Simulation summary

Calculations on CaHgIn [Pnma] with DFT (r2SCAN) yield a calculated band-gap energy of 0.00 eV. With r²SCAN+rVV10, we obtain for RbBF$_4$ [I$\bar{4}$] a net magnetic moment μ of 0.00 μ_B/atom. With hybrid DFT (HSE06), we obtain for PdSO4 [C2/c] a net magnetic moment μ of 0.00 μ_B/atom. Calculations on CaLa$_2$Ru$_2$ [P$\bar{6}$m2] with DFT (PBE) yield a volume per atom of 32.8 Å^3/atom. With DFT (r2SCAN), we obtain for Lu$_5$Os$_7$Ge$_6$ [Amm2] a heat of formation of -0.43 eV/atom. Calculations on CsLuS$_2$ [P6$_3$/mmc] with an optimally tuned hybrid (PBE-based) yield an optimally tuned short-range exact-exchange fraction of 32.0 % and a Wannier function spread (tuning orbital) of 2.64 Å². Calculations on LiInS$_2$ [Cm] with DFT (r2SCAN) yield a calculated minimum vertical gap between the valence and conduction bands of 1.95 eV. In the lab, LiInS2 (Pna21) shows a band gap of 3.57 eV (298 K). With r²SCAN+rVV10, we obtain for RbTaO$_3$ [R$\bar{3}$] a heat of formation of -2.89 eV/atom. With DFT (PBE), we obtain for Gd2NiSi2 [C2/m] a heat of formation of -0.80 eV/atom. Calculations on MgCoZn [Imma] with DFT (r2SCAN) yield a net magnetic moment μ of 0.00 μ_B/atom. With PBE+U, we obtain for Ni$_5$O$_8$ [R$\bar{3}$m] a maximum local moment m$_{max}$ of 1.71 μB, a magnetic polarization J of 0.00 T and an energy advantage of parallel spin alignment over the best alternative arrangement of -74 meV per magnetic atom. With DFT (r2SCAN), we obtain for NiPd [P4/mmm] a maximum local moment m$_{max}$ of 0.92 μB, a magnetic polarization J of 0.46 T, a magnitude of the spin polarisation P at the Fermi energy of 69 % and an energy advantage of parallel spin alignment over the best alternative arrangement of 5 meV per magnetic atom. With DFT (r2SCAN), we obtain for CaMn$_2$Al$_2$ [Immm] a heat of formation of -0.13 eV/atom. Calculations on Rb2NpF8 [I4/mmm] with DFT (r2SCAN) (remark: the magnetic order is undecided) yield a maximum local moment m$_{max}$ of 0.94 μB, a magnetic polarization J of 0.05 T and an energy advantage of parallel spin alignment over the best alternative arrangement of 0.0 meV per magnetic atom. Calculations on ScNiSi2 [Pnma] with DFT (r2SCAN) yield a density ρ of 4.65 g/cm^3, an energy relative to competing phases of 93 meV/atom, an atomisation energy per atom of 5.18 eV/atom and a DOS(E$_F$) of 0.34 per eV per atom. With r²SCAN+rVV10, we obtain for Ca$_2$NI [P6$_3$/mmc] a density ρ of 4.09 g/cm^3 and an atomisation energy per atom of 4.10 eV/atom. Calculations on Mn$_5$O$_4$(OH)$_4$Br$_2$ [Cm] with DFT (PBE) yield a density ρ of 3.40 g/cm^3 and an atomisation energy per atom of 4.25 eV/atom. With r²SCAN+rVV10, we obtain for B$_6$Se [Pmna] a calculated band-gap energy of 3.26 eV. Calculations on CsCuHfTe$_2$S [Cmcm] with mBJ yield a calculated TB-mBJ bandgap of 0.47 eV. Calculations on Y$_4$Rh$_7$Ge$_6$ [Im$\bar{3}$m] with DFT (r2SCAN) yield a net magnetic moment μ of 0.00 μ_B/atom. Calculations on Nb$_2$FeB$_2$ [P4/mbm] with hybrid DFT (HSE06) yield a calculated band-gap energy of 0.00 eV. Calculations on Tl$_3$Al$_2$F$_9$ [R3m] with DFT (r2SCAN) yield a net magnetic moment μ of 0.00 μ_B/atom. Calculations on Ca$_2$NF [I4$_1$/amd] (compare: mixture) with RPBE against the same mixture yield a RPBE formation energy with respect to the mixture of competing phases of -44 meV/atom. Calculations on TlIrS$_2$ [R$\bar{3}$m] with r²SCAN+rVV10 yield a heat of formation of -0.44 eV/atom. Calculations on Li$_6$Y$_3$Si$_5$ [Immm] with DFT (PBE) yield a density ρ of 3.05 g/cm^3, an energy relative to competing phases of 67 meV/atom, an atomisation energy per atom of 3.67 eV/atom and a DOS(E$_F$) of 0.24 per eV per atom. With DFT (r2SCAN), we obtain for CaMgC [P4/nmm] a heat of formation of 0.19 eV/atom. With r²SCAN+U+rVV10, we obtain for FeWO4Cl [P4/nmm] a calculated band-gap energy of 2.71 eV. Calculations on HfSiO4 [I41/amd] with DFT (r2SCAN) yield an electronic dielectric constant of 3.70, a frequency of the softest optical mode at the Brillouin-zone center of 144 cm-1 and a highest zone-centre phonon wavenumber with the longitudinal-optical (LO) correction of 1110 cm-1. In the lab, HfSiO4 (phase not stated) shows an electronic permittivity of 3.8. With DFT (PBE), we obtain for Li$_3$SrMnN$_3$ [R$\bar{3}$] a calculated minimum vertical gap between the valence and conduction bands of 0.96 eV. Experimentally, it has a band gap of 1.11 eV (powder, diffuse reflectance). With hybrid DFT (HSE06), we obtain for NaGeH$_3$ [R3m] a calculated minimum vertical gap between the valence and conduction bands of 3.70 eV. Calculations on Cr$_2$V$_3$Se$_6$ [R3] with DFT (r2SCAN) yield a maximum local moment m$_{max}$ of 3.09 μB, a magnetic polarization J of 0.50 T and an energy advantage of parallel spin alignment over the best alternative arrangement of -73.8 meV per magnetic atom. Calculations on BeMnAl$_2$O$_6$ [P$\bar{1}$] with r²SCAN+U, quasi-harmonic to first order yield an α$_V$/3 (300 K, r2SCAN+U) of 6.0 ppm/°C, an average linear CTE (300–1000 K, r2SCAN+U) of 8.2 ppm/°C, an average Grüneisen parameter at room temperature (r2SCAN+U) of 1.30 and an αK_T at room temperature from r²SCAN+U of 3.94 MPa/K.